HSE06@PBE gives ordered Sn0.5Ge1.5SiN4 (space group No. 44) (+1% isotropic strain within the (001) plane) a theoretical electronic band gap of 3.3 eV.

PBEsol predicts that FeB2 (space group No. 191) has a mean atomic volume of 7 Å³/atom. As measured, FeB2 (P6/mmm) has a volume of 8.12 Å³/atom (diffraction).

SCAN gives MnIr3 (space group No. 63) (+2% isotropic strain within the (001) plane) a mean atomic volume of 14 Å³/atom.

optB88-vdW gives TaW7 (space group No. 65) (remark: doubtful: it includes the strain energy of another functional's geometry) a formation energy of 0.0 eV per atom.

PBEsol+D3(BJ) predicts that orthorhombic SiSe2 (remark: doubtful: it relaxed to a cell whose proportions differ from the given one's by over 8%) has a modulus of rigidity (Hill average) of 8.31 GPa and an E_VRH of 22.01 GPa.

PBE gives cubic perovskite LaAlO3 (uniaxial strain ∥ [110]: +2%) an electron effective mass of 0.58 mₑ.

PET-OMat-S (machine-learned potential) gives TiWSn6 (space group No. 12) a lowest Γ-point phonon frequency excluding acoustic modes (imaginary reported as negative) of -124.5 cm⁻¹.

PBE predicts that InGaZnO4 (space group R3m) has a lowest Γ-point phonon frequency excluding acoustic modes (imaginary reported as negative) of 85.73 cm⁻¹.

PBE+U predicts that Ba2ScCoO5 (space group Imma) has a formation energy of -2.9 eV per atom.

AM05 predicts that Hf5AlSiC3 (space group No. 160) has an average DOS within approximately ±0.2 eV of the Fermi level of 0.308 states/eV per atom.

PBEsol gives WP (space group No. 186) a density ρ of 11.27 g/cm3, a mean nearest-neighbor separation of 2.389 Å, a lattice parameter a of 2.995 Å, a unit cell dimension c of 8.146 Å and an average P-site bond length (4 nearest neighbors) of 2.398 Å. In the lab, WP (MnP type, Pnma) shows a density of 12.06 g/cm³ (direct density measurement).

rev-vdW-DF2 predicts that MoH6 (space group No. 229) has a mean atomic volume of 7 Å³/atom.

r2SCAN predicts that LaRh2As2 (space group P4/nmm) has a theoretical electronic band gap of 0.0 eV. In experiments on it, the band gap is 0 eV (tetragonal CaBe2Ge2-type, metallic, no gap).

SevenNet-0 (machine-learned potential) predicts that AuSn2Sb2 (space group No. 41) (-1% isotropic strain within the (001) plane) has a strain energy per atom of 0.480 meV per atom and an average in-plane stress (σ_xx + σ_yy)/2 (tensile > 0) of -0.311 GPa.

HSE06@PBE predicts that Ga2AlAs3 (space group No. 44) has a theoretical E_g (direct) of 1.620 eV.

PW91 gives wurtzite AlN (remark: doubtful: it includes the strain energy of another functional's geometry) a relative energy (rocksalt phase = 0) of -183.4 meV per atom.

PBEsol gives Pt2NCl (space group No. 115) a mean atomic volume of 15 Å³/atom.

LDA predicts that SrNi5 (space group No. 191) (fixed LaNi5 cell) has a theoretical electronic band gap of 0.0 eV.

PBEsol gives WVO4 (space group No. 65) (remark: doubtful: it includes the strain energy of another functional's geometry) a formation energy of -2.2 eV per atom.

PBEsol gives MnS (space group No. 194) a unit cell dimension c of 5.723 Å and a density ρ of 5.242 g/cm3. When MnS (Fm-3m) is measured, the density is 4 g/cm³ (green form).

PBEsol gives Mg2CdZnO4 (space group P4mm) a lowest Γ-point phonon frequency excluding acoustic modes (imaginary reported as negative) of 92.42 cm⁻¹ and a mean clamped-ion dielectric constant of 4.553.

PBEsol gives WS2 (space group No. 227) an average DOS within approximately ±0.4 eV of the Fermi level of 0.466 states/eV per atom, a modulus of rigidity (Hill average) of 59.45 GPa, an E_VRH of 145.8 GPa, a single-crystal elastic constant C11 of 163.3 GPa, a single-crystal elastic constant C12 of 51.32 GPa and a single-crystal elastic constant C44 of 61.89 GPa. Measurements on WS2 (P63/mmc) find a Young's modulus of 302.4 GPa (monolayer).

PBEsol gives Ni (space group No. 139) a density ρ of 9.266 g/cm3, a mean nearest-neighbor separation of 2.402 Å, a lattice parameter a of 2.901 Å, a unit cell dimension c of 2.501 Å and an average Ni-site bond length (14 nearest neighbors) of 2.559 Å. Measurements on Ni (fcc, Fm-3m) find a density of 8.9 g/cm³ (298 K).

PBEsol predicts that NbReS4 (space group No. 187) has a theoretical electronic band gap of 0.0 eV. Experimentally, NbReS4 (alloy, P-6m2) has an optical gap of 1.03 eV (1 layer, FTIR absorption onset).

CHGNet 0.3.0 (machine-learned potential) predicts that ordered ZnSe0.5S0.5 (space group No. 115) (-1% isotropic strain within the (001) plane) has a lowest Γ-point phonon frequency excluding acoustic modes (imaginary reported as negative) of 78.10 cm⁻¹.

PET-OMat-S+D3(BJ) (machine-learned potential) predicts that a two-dimensional (2D) nanosheet of ordered W0.5Mo0.5Se2 has a lowest Γ-point phonon frequency excluding acoustic modes (imaginary reported as negative) of 101.7 cm⁻¹.

PBE0 gives ordered InP0.5As0.5 (space group No. 115) a theoretical E_g (direct) of 1.601 eV.

GFN1-xTB (tight binding) gives GeSi3 (space group P3m1) (-3% biaxial strain in the (0001) plane) (remark: without LO-TO splitting) an ω_max(Γ) of 485 cm⁻¹. Experiment gives Si0.75Ge0.25 (diamond-type random alloy, Fd-3m) a highest zone-centre phonon of 502 cm⁻¹ (film, 300 K, Raman scattering).

EAM (force field) predicts that CoPtNi6 (space group Fm-3m) has a lowest Γ-point phonon frequency excluding acoustic modes (imaginary reported as negative) of 98.47 cm⁻¹.

SevenNet-l3i5 (machine-learned potential) predicts that ordered InAs0.5Sb0.5 (space group No. 115) (external pressure of 3 GPa) has a mean atomic volume of 31 Å³/atom.

PET-OMat-S (machine-learned potential) gives CaNi5 (space group P6/mmm) a formation energy of -0.1 eV per atom.

MACE-MPA-0 (machine-learned potential) predicts that Ir3Pt (space group No. 221) (fixed Ni3Pt cell) has a polycrystalline P-wave velocity of 7.323 km s⁻¹, a speed of sound (shear waves, polycrystal) of 3.799 km s⁻¹ and a Debye characteristic temperature from elastic data of 549.7 K.